compound; symmetry; case; functional; remark; mean atomic volume [Å³ per atom]; lab value
NpGa3; Pm-3m; -; hybrid DFT (HSE06); -; 19.3; -
Au5NiBi; P4/mmm; -; DFT (r2SCAN); -; 19.4; -
CrMoO6; P4/mmm; -; DFT (r2SCAN); -; 12.7; -
15R-zinc monosulfide; -; -; DFT (r2SCAN); -; 19.6; volume = 19.85 Å³/atom (15-layer polytype, diffraction)
Ag4In2SnSb; Pm; -; MACE-MPA-0 (machine-learned potential); doubtful: it relaxed to a cell whose proportions differ from the given one's by over 8%; 22.5; -
Pb4SSe2Te; I-42m; -; HSE12s; -; 40.7; -
Ag7Ga2; P-3m1; -1% uniaxial strain parallel to [0001]; SevenNet-0 (machine-learned potential); -; 17.7; -
C8H18N4O6; P21/c; at a pressure of 2 GPa; rVV10; -; 7.5; C8H18N4O6 (P21/c) at ambient pressure: volume = 8.67 Å³/atom (100 K, diffraction)